First-principles data

Cr2SrBaO6 (No. 225) was studied in PET-OMat-S (machine-learned potential) (remark: not the ground state), where its longitudinal sound velocity v_l (polycrystalline) equals 6.342 km s⁻¹, its transverse elastic wave velocity in the polycrystal equals 3.333 km s⁻¹ and its elastic Debye temperature θ_D equals 482.6 K. Within AM05, Li2Na3Cl5 (No. 12) is found to have an elastic Debye temperature θ_D of 332.2 K. Within DFT (PBEsol), SiGe (No. 156) ((10-10) in-plane biaxial strain of +1%) (remark: doubtful: the gap is so narrow that the bands may be inverted) is found to have a CBM effective mass of 0.28 m_0. TaVO4 (No. 65) was studied in MACE-MPA-0 (machine-learned potential), where its bulk modulus B equals 184 GPa. Within rev-vdW-DF2, CdTeMoO6 (No. 113) ((001) in-plane biaxial strain of -2.4%) is found to have a V/N of 13.7 Å³/atom. As measured, unstrained CdTeMoO6 (P-421m) has a volume of 14.07 Å³/atom (293 K, diffraction). Within DFT (PBEsol), Co2MoHfSi2 (No. 31) is found to have a computed band-gap energy of 0.00 eV. Sc4SSeTe4 (No. 12) was studied in PBE+D3(BJ), where its density of states N(E) averaged over approximately E_F ± 0.2 eV equals 0.163 states/eV per atom. SnHfF8 (No. 3) was studied in PBE+D3(BJ), where its V/N equals 13.7 Å³/atom. An atomically thin sheet of BiAsSeTe2 was studied in WC, where its ionization potential (IP) equals 5.14 eV. Within MACE-MPA-0 (machine-learned potential), Ti2ScYO6 (No. 164) is found to have an enthalpy of formation of -3.30 eV atom⁻¹. Within r2SCAN meta-GGA, SiO2 (No. 46) is found to have a V/N of 17.9 Å³/atom. Experimentally, SiO2 (P3221) has a volume of 12.57 Å³/atom (diffraction). Within optB88-vdW, 2H-WSe2 is found to have a V/N of 21.7 Å³/atom. In experiments on it, the volume is 20.15 Å³/atom (diffraction). Within PBE+D3(BJ), Ga6In2Te3Se5 (No. 156) (at p = 2 GPa) is found to have a harmonic mean of the directional hole effective masses of 0.106 m_0. Within r2SCAN meta-GGA, pyrite-type GeO2 (at the lattice parameters of RuO2) is found to have an arithmetic mean of the Voigt and Reuss shear moduli of 117.7 GPa, an E_VRH of 288.6 GPa, a second-order elastic constant C11 of 323.1 GPa, a second-order elastic constant C12 of 101.7 GPa and a second-order elastic constant C44 of 122.6 GPa. Measurements on unstrained GeO2 (amorphous, vitreous) find a shear modulus of 18.9 GPa (77 K) and a Young's modulus of 45 GPa (77 K). IrPtGeSi (No. 31) was studied in DFT-LDA, where its enthalpy of formation equals -0.57 eV atom⁻¹. Within DFT (PBE), hcp Ag (No. 194) is found to have a density of states N(E) averaged over approximately E_F ± 0.2 eV of 0.291 states/eV per atom and a mean Fermi speed of 12.80 10⁵ m/s.